[DFT-PBEsol] Au2AgZn (space group P4/mmm, No. 123): E_f = -0.16 eV/atom
[LAK] Ni9In2GaN3 (space group P-3m1, No. 164) (remark: doubtful: it includes the strain energy of another functional's geometry): E_f = -0.08 eV/atom
[WC] Zr4FeCo (space group I422) (remark: doubtful: it includes the strain energy of another functional's geometry): E_f = -0.24 eV/atom
[DFT-r2SCAN] HfMgTi2P2 (space group I4mm, No. 107): E_f = -0.88 eV/atom
[DFT-PBEsol] Ni4PtAl5 (space group P4/mmm, No. 123): E_f = -0.73 eV/atom
[SG4] K2CeCu2S4 (space group C2/m, No. 12) (remark: doubtful: it includes the strain energy of another functional's geometry): E_f = -1.15 eV/atom
[DFT-PBEsol] TiCo2Al (space group P4/mmm, No. 123): E_f = -0.59 eV/atom; vs observed: TiCo2Al (Fm-3m): formation enthalpy -220 kJ/mol (powder, 298 K, high-temperature direct synthesis calorimetry)
[DFT-PBEsol] Y3Pd4As4 (space group Immm, No. 71): E_f = -1.03 eV/atom
[SevenNet-l3i5 (machine-learned potential)] EuNi2Ga (space group P63/mmc, No. 194): E_f = -0.43 eV/atom
[r2SCAN+D3(BJ)] Ba2AuN (space group R-3m, No. 166) (remark: doubtful: it includes the strain energy of another functional's geometry): E_f = -0.66 eV/atom
[SevenNet-0 (machine-learned potential)] CaCdCu4O6 (space group Pmm2, No. 25): E_f = -1.05 eV/atom
[DFT-r2SCAN] Si3NbC2N2 (space group R3m, No. 160): E_f = -0.10 eV/atom